Simulation summary

compound	symmetry	system	theory	remark	result	experiment
TaNi5	P-62m	-	BEEF-vdW	-	lowest optical phonon frequency at Γ (imaginary shown as negative) 133.8 cm⁻¹	-
Sc₂InAl₂N₅	I4mm	-	DFT-PBEsol	-	calculated band gap Eg 0.58 eV	-
Ca₃CdF₈	Pm-3m	-	BEEF-vdW	-	enthalpy of formation -3.64 eV/atom	-
CsRbCaBr₄	I4mm	-	rSCAN	-	enthalpy of formation -2.23 eV/atom	-
RbK₂Cu₃As₂	R-3m	-	DFT-r2SCAN	-	εs 10.7	-
stannite-type Cu₂ZnGeSe₄	-	-	CAM-B3LYP	-	calculated direct band gap 3.381 eV	Cu2ZnGeSe4 (I-4): band gap = 1.38 eV (powder, diffuse reflectance)
SrMg₆Y	P4/mmm	-	SCAN+rVV10	-	calculated band gap Eg 0.00 eV	-
Cs₃KH₄O₄	P1	-	DFT-HSE06	-	calculated band gap Eg 5.44 eV	-
Ta₆NiPt	Pm-3	-	DFT-HSE06	-	electronic density of states near the Fermi level (within about 0.2 eV) 0.685 states/eV per atom	-
Mg₃Zn₂Sn	P4/mmm	-	PET-MAD-S 1.6 (machine-learned potential)	-	lowest optical phonon frequency at Γ (imaginary shown as negative) 42.74 cm⁻¹	-
GaBNSb	Cm	-	r²SCAN+D4	-	electronic density of states near the Fermi level (within about 0.4 eV) 0.119 states/eV per atom	-
WPd₄	R-3m	-	EAM (force field)	without LO-TO splitting	ω_max(Γ) 198 cm⁻¹	-
Ni6SnPb	Cmmm	-	DFT-HSE06	-	calculated band gap Eg 0.00 eV	-
InSbSe₃	Cmc2₁	-1.5% axial strain in the [100] direction	rVV10	-	strain energy per atom 1.233 meV per atom; uniaxial stress (tension positive) -0.957 GPa	-
MgLaScCd	F-43m	+1% axial strain in the [100] direction	DFT (LDA)	-	calculated band gap Eg 0.00 eV	-
In₃PAsSb	C222₁	-	DFT-HSE06	-	calculated direct band gap 0.534 eV; hole effective mass (harmonic mean over directions) 0.088 mₑ	-